Computed values

Ti2Ag (space group I4/mmm), +1.5% uniaxial strain along [110]
functional: PET-OMat-S (machine-learned potential)
ΔE vs. the undeformed cell: 0.903 meV atom⁻¹
uniaxial stress σ (positive in tension): 1.103 GPa

zinc blende AlSb
functional: GGA-PBEsol
calculated lowest direct band-gap energy E_dir: 1.175 eV
measured: smallest direct gap 2.22 eV (single crystal, 300 K, p-type, electroreflectance)

Mn3SeTe2 (space group P-3m1)
functional: GGA-PBEsol
formation energy: -0.04 eV/atom

Pb2TiSnO6 (space group R3m)
functional: PBEsol+U
electron effective mass m*: 0.39 m0

Hf2ZrTiN4 (space group Cm), +1.5% isotropic strain within the (001) plane
functional: DFT-LDA
lattice parameter a: 10.51 Å
b lattice parameter: 3.174 Å
lattice constant c: 5.362 Å
theoretical density: 10.40 g/cm^3
mean distance to the closest neighbouring atom: 2.183 Å
shortest Hf–neighbor distance in the first coordination shell: 2.184 Å

BaCaTi2O6 (space group Pmm2)
functional: r2SCAN meta-GGA
calculated E_gap: 2.42 eV

PbSi6C7 (space group R3m)
functional: RPBE
mean density of states in a window of roughly ±0.4 eV centred on E_F: 0.032 states/eV per atom

KZn4As3 (space group P4/mmm)
functional: PET-OMAD-S (machine-learned potential)
modulus of rigidity (Hill average): 16.72 GPa
Young's modulus E in the Hill approximation: 43.42 GPa
single-crystal elastic constant C11: 90.20 GPa
single-crystal elastic constant C12: 15.21 GPa
single-crystal elastic constant C13: 18.46 GPa
single-crystal elastic constant C33: 49.69 GPa

wurtzite AlAs (space group P63mc)
functional: GFN1-xTB (tight binding)
remark: without LO-TO splitting
highest phonon wavenumber at q = 0 (without LO–TO splitting): 343 1/cm
measured: AlAs (zinc blende, F-43m): highest zone-centre phonon 363 cm⁻¹ (Raman)

In2HfTiSi2 (space group P-3m1)
functional: DFT-LDA
mean density of states in a window of roughly ±0.2 eV centred on E_F: 0.814 states/eV per atom

ZrGeSi2O8 (space group C2/m), +2.4% biaxial strain parallel to (001), zero out-of-plane strain
functional: GW (G₀W₀@PBE)
calculated lowest direct band-gap energy E_dir: 4.618 eV

Pd4SiGe3 (space group P21/m), at 3 GPa
functional: r2SCAN meta-GGA
longest center-to-vertex distance in the Si coordination polyhedron: 2.872 Å
ΔV/V: -2.002 %

SrPbZr2O6 (space group I-42m)
functional: MACE-MPA-0 (machine-learned potential)
lowest q = 0 optical phonon frequency ν_opt (minus sign if imaginary): -91.67 1/cm

TiV2RuO6 (space group R3), -0.5% isotropic strain within the (0001) plane
functional: MACE-MPA-0 (machine-learned potential)
ΔE vs. the undeformed cell: 0.392 meV atom⁻¹
mean in-plane stress (negative in compression): -1.180 GPa

clausthalite (PbSe), +1.6% biaxial strain parallel to (110), zero out-of-plane strain
functional: GGA-PBEsol
mean distance to the closest neighbouring atom: 3.074 Å
shortest Se–neighbor distance in the first coordination shell: 3.074 Å
longest center-to-vertex distance in the Se coordination polyhedron: 3.098 Å

TaO2F (space group P42/mmc), at 1.5 GPa
functional: GGA-PBE
calculated lowest direct band-gap energy E_dir: 2.498 eV
measured: TaO2F (Pm-3m) at ambient pressure: optical gap 4.1 eV (powder, diffuse reflectance)

B2O3 (space group R-3c), +2% isotropic strain within the (0001) plane
functional: r2SCAN+rVV10
volume per atom: 10.0 A^3/atom
measured: unstrained B2O3 (P3121): volume 9.05 Å³/atom (diffraction)

Hf2ZrCrN4 (space group Pmm2)
functional: GGA-PBE
formation energy: -1.40 eV/atom

HfTiO4 (space group F-43m)
functional: GGA-PBEsol
average high-frequency dielectric constant: 2.688
directionally averaged long-wavelength refractive index: 1.640
optical anisotropy Δn (n_e − n_o): 0.000
measured: HfTiO4 (orthorhombic, Pbcn): refractive index 2.08 (film, at 550 nm, as deposited, XPS Hf:Ti 0.48:0.52)

YZr2Ni3Al3 (space group Ima2)
functional: GGA-PBE
mean density of states in a window of roughly ±0.4 eV centred on E_F: 0.595 states/eV per atom
relative energy E_rel (reference: Amm2 ordering): -12.64 meV atom⁻¹

TiSnS2Se2 (space group P3m1), -2% biaxial strain in the (0001) plane
functional: PBE+D3(BJ)
calculated E_gap: 0.00 eV

SiO2 (space group C2), -1.5% isotropic strain within the (001) plane
functional: GGA-PBE
lattice parameter a: 7.549 Å
b lattice parameter: 11.89 Å
lattice constant c: 4.992 Å
theoretical density: 1.936 g/cm^3
mean distance to the closest neighbouring atom: 1.624 Å
shortest Si–neighbor distance in the first coordination shell: 1.611 Å
measured: unstrained SiO2 (amorphous, fused quartz glass): density 2.2 g/cm³ (293 K)

Co2Pd (space group I4/mmm)
functional: GGA-PBE
volume per atom: 12.5 A^3/atom

CuAu-I ordered InGaAs2 (space group P-4m2), -0.8% isotropic strain within the (001) plane
functional: HSE06 hybrid DFT
calculated lowest direct band-gap energy E_dir: 0.702 eV
measured: Ga0.5In0.5As (alloy, F-43m): band gap 0.72 eV (polycrystal, 300 K, direct, n = 5e16 to 2.5e18 cm-3, photoconductivity)